Computed values

Q: What does DFT (LDA) give for BaCdCu2P2 (P-3m1, trigonal)?
A: The DOS within ~0.2 eV of E_F is 0.089 states/eV per atom.

Task: estimate the PBEsol+SOC result for Pd2Au3In3 (P-62m, hexagonal).
Answer: DOS within ~0.2 eV of E_F 0.248 states/eV per atom

Task: estimate the mBEEF result for CdVPd2 (P4/mmm, tetragonal).
Answer: DOS within ~0.2 eV of E_F 0.750 states/eV per atom and ⟨v_F⟩ 3.945 10⁵ m/s

Q: What does DFT-PBEsol give for IrAg3 (Pm-3m, cubic) (remark: doubtful)?
A: The DOS within ~0.2 eV of E_F is 0.775 states/eV per atom and the ⟨v_F⟩ is 4.289 10⁵ m/s.

Q: What does DFT (r2SCAN) give for hafnium monosilicide (HfSi) (Cmcm, orthorhombic)?
A: The DOS within ~0.2 eV of E_F is 0.248 states/eV per atom, the arithmetic mean of the Voigt and Reuss shear moduli is 100.3 GPa, the VRH Young's modulus is 249.7 GPa, the E − E(Pnma) is 3.79 meV/atom, the Poisson's ratio ν_H in the Hill approximation is 0.245 and the speed of sound (longitudinal, polycrystalline) is 5.398 km/s.

Task: estimate the r2SCAN+rVV10 result for SrCaRh4Sn4 (Cmmm).
Answer: DOS within ~0.2 eV of E_F 0.366 states/eV per atom

Task: estimate the DFT (LDA) result for MgLaNi2Ge2 (P-3m1) (on the lattice of MgLaNi2Si2).
Answer: DOS within ~0.2 eV of E_F 0.613 states/eV per atom

Task: estimate the DFT (r2SCAN) result for CeCuGe (P63/mmc, hexagonal) (biaxially strained by -1.6% in the (0001) plane).
Answer: DOS within ~0.2 eV of E_F 0.712 states/eV per atom, degree of spin polarisation around E_F 77.05 %, maximum site-projected spin moment 0.957 μB, strain-induced change in total energy 5.641 meV/atom and mean in-plane stress σ_∥ (positive = tensile) -2.534 GPa
Experiment gives unstrained CeCuGe (P63/mmc) an ordered moment of 1.11 μB (for Ce, 1.5 K, neutron powder diffraction).

Task: estimate the hybrid DFT (HSE06) result for TiSnTe4 (P3m1) (+1.5% biaxial strain in the (0001) plane, other dimensions held).
Answer: DOS within ~0.2 eV of E_F 0.198 states/eV per atom

Q: What does HSEsol give for PtPd2Au (P4/mmm, tetragonal) (at the lattice parameters of PtPd2Cu)?
A: The DOS within ~0.2 eV of E_F is 0.745 states/eV per atom and the ⟨v_F⟩ is 4.836 10⁵ m/s.

Task: estimate the vdW-DF3-opt1 result for NiCuAl (Cmcm, orthorhombic) (biaxially strained by +2.4% in the (010) plane).
Answer: DOS within ~0.2 eV of E_F 0.309 states/eV per atom, strain-induced change in total energy 9.909 meV/atom and mean in-plane stress σ_∥ (positive = tensile) 5.780 GPa

Task: estimate the DFT-PBEsol result for AgCu2Ga (P-6m2, hexagonal) (at the lattice parameters of AgCu2Al).
Answer: DOS within ~0.2 eV of E_F 0.222 states/eV per atom and ⟨v_F⟩ 9.863 10⁵ m/s

Task: estimate the hybrid DFT (HSE06) result for Ti2NbN3 (Immm, orthorhombic).
Answer: DOS within ~0.2 eV of E_F 0.314 states/eV per atom, arithmetic mean of the Voigt and Reuss shear moduli 195.5 GPa, VRH Young's modulus 488.2 GPa, Poisson's ratio ν_H in the Hill approximation 0.249, speed of sound (longitudinal, polycrystalline) 9.433 km/s and S-wave velocity of the polycrystalline material 5.457 km/s

Q: What does rVV10 give for ruthenium monosilicide (RuSi) (Pnma, orthorhombic) (at the lattice parameters of PtSi)?
A: The DOS within ~0.2 eV of E_F is 0.929 states/eV per atom.

Task: estimate the MS-PBEl result for Mg4LaY (F-43m, cubic) (biaxially strained by -4.5% in the (110) plane).
Answer: DOS within ~0.2 eV of E_F 0.928 states/eV per atom, strain-induced change in total energy 28.21 meV/atom and mean in-plane stress σ_∥ (positive = tensile) -3.834 GPa

Task: estimate the vdW-DF3-opt2 result for Ti4IrAg (P4/mmm, tetragonal) (at a pressure of 8 GPa).
Answer: DOS within ~0.2 eV of E_F 0.515 states/eV per atom

Task: estimate the hybrid DFT (HSE06) result for ordered Hf0.5Ti0.5NiGe2 (P4mm, tetragonal) (remark: doubtful: the cells may be in different spin or electronic states, so their differences needn't come from the stated change).
Answer: DOS within ~0.2 eV of E_F 0.425 states/eV per atom

Task: estimate the PBEsol+SOC result for WZnAl2 (I-4m2, tetragonal).
Answer: DOS within ~0.2 eV of E_F 0.136 states/eV per atom

Task: estimate the vdW-DF-cx result for LaHfRh2 (P4/mmm, tetragonal).
Answer: DOS within ~0.2 eV of E_F 0.806 states/eV per atom and ⟨v_F⟩ 3.302 10⁵ m/s

Task: estimate the DFT (LDA) result for TiAlC2 (P4/mmm, tetragonal).
Answer: DOS within ~0.2 eV of E_F 0.514 states/eV per atom and ⟨v_F⟩ 4.305 10⁵ m/s

Q: What does r2SCAN+SOC give for LaFe2Ge2 (I4/mmm, tetragonal) (uniaxial [100] strain of +1.6%)?
A: The DOS within ~0.2 eV of E_F is 0.660 states/eV per atom.

Q: What does WC give for WRu2Ir (P4/mmm, tetragonal)?
A: The DOS within ~0.2 eV of E_F is 0.696 states/eV per atom and the ⟨v_F⟩ is 4.913 10⁵ m/s.

Q: What does DFT (r2SCAN) give for VAl2W3 (P4/mmm, tetragonal)?
A: The DOS within ~0.2 eV of E_F is 0.671 states/eV per atom.

Task: estimate the hybrid DFT (HSE06) result for V4Au (I4/m, tetragonal).
Answer: DOS within ~0.2 eV of E_F 0.668 states/eV per atom